compound, symmetry, theory, theoretical band gap [eV], experiment
KAuSe, "Cmme, No. 67", HSE06, 3.07, -
Cu2SbS4, "P-3m1, No. 164", PBEsol, 0.00, -
Ba2(O2)F2, C2/m, HSE06, 5.06, -
Ca2Ni2CN, "P4/mmm, No. 123", r2SCAN+rVV10, 0.00, -
CaZn2P2, "P-3m1, No. 164", DD-RSH-CAM with spin-orbit coupling, 1.59, -
Ca2H3Br, "P-3m1, No. 164", HSE06, 2.56, -
NaMgSb, "P63mc, No. 186", r2SCAN, 1.25, -
Zn8Ga, "R-3m, No. 166", r2SCAN, 0.00, -
Ba3SiO, "R-3c, No. 167", DD-r2SCANH with spin-orbit coupling, 0.50, "Ba3SiO (orthorhombic inverse perovskite, Pnma): band gap 0.62 eV (ceramic, 300 K, diffuse reflectance)"
matlockite-type calcium fluorochloride, -, HSE06, 7.26, -
ZrNI (zirconium nitride iodide), "Cc, No. 9", HSE06, 2.24, -
La3CuGeS7, "P63, No. 173", HSE06, 2.70, "band gap 2.57 eV (hexagonal, approximate)"